Q: What does PBEsol give for a bismuth-on-antimony substitution (BiSb) (site 1 of 2) in Ga3As2Sb (P3m1) (1 in 6) (remark: doubtful)?
A: The calculated gap between filled and empty levels is 0.039 eV.

Task: estimate the PBE result for a (001)-oriented monoclinic HfO2 surface (P21/c) (7.9 Å film).
Answer: ionization energy 7.18 eV

Q: What does PBEsol give for MgAl (P2/m)?
A: The shortest distance between two atoms is 2.837 Å.

Q: What does PBE give for Pb3Cd3SeS2Te3 (Cm)?
A: The formation energy is -0.40 eV per atom.

Task: estimate the PBEsol result for the (10-10) surface of FePd (R-3m) (5.4 Å film).
Answer: density of states within about 0.2 eV of the Fermi level 0.920 states/eV per atom, spin polarisation near the Fermi level -61.92 % and largest spin moment on one atom 2.992 μB

Task: estimate the PBE result for a (10-10) film of MgO (about 12 Å thick).
Answer: calculated smallest direct gap 3.139 eV

Task: estimate the HSE06@PBE result for CuPt-ordered In0.5Ga0.5P (R3m).
Answer: calculated smallest direct gap 1.222 eV
In experiments on it, the band gap is 1.85 eV (CuPt-ordered, 298 K, ordered alloy, smallest gap observed).

Q: What does PET-OMat-S (machine-learned potential) give for Ir3NiPt2Cu3 (P31m)?
A: The shear modulus (Hill average) is 93.10 GPa, the Young's modulus (Hill average) is 245.2 GPa, the highest zone-centre vibration of the computed cell is 233.8 cm⁻¹, the energy of mixing from IrNiCu and IrPtCu in the P3m1 structure is -12.31 meV/atom, the Poisson's ratio (Hill average) is 0.317 and the longitudinal speed of sound in a polycrystal is 4.601 km/s.

Task: estimate the HSE06@PBE result for a tellurium-on-sulfur substitution (TeS) (next to 3 Mo) in ordered W0.5Mo0.5SSe (P3m1) (1 in 8).
Answer: calculated widest gap near the Fermi level 1.216 eV and calculated gap between filled and empty levels 1.216 eV
In experiments on W0.5Mo0.5SSe (alloy, P63/mmc), the optical gap is 1.74 eV (nanostructure, UV-Vis absorbance).

Q: What does MACE-MPA-0 (machine-learned potential) give for VCoSi (F-43m)?
A: The lowest optical phonon at the zone centre (negative if imaginary) is 237.7 cm⁻¹.

Task: estimate the PBE result for As substituting for Te (site 2 of 5) in SnGeSb2Te5 (Cm) (1 in 20).
Answer: substitution energy 0.92 eV

Q: What does EAM (force field) give for Fe3Mo (Fm-3m)?
A: The volume is 12.5 Å³ per atom.

Q: What does PET-MAD-S 1.6 (machine-learned potential) give for InGaC3N6 (R3c)?
A: The volume is 12.5 Å³ per atom.

Task: estimate the WC result for the (100) surface of beta-Ga2O3 (C2/m) (6.0 Å film).
Answer: ionization energy 7.27 eV

Task: estimate the rSCAN result for Ta5V (P2/m).
Answer: density of states within about 0.4 eV of the Fermi level 1.308 states/eV per atom

Q: What does HSE06@PBE give for a neutral interstitial fluorine atom (F_i) in alpha-quartz GeO2 (27-atom cell) (remark: doubtful)?
A: The calculated widest gap near the Fermi level is 2.560 eV.
In experiments on undoped GeO2 (hexagonal, quartz type, P3121), the band gap is 6.6 eV.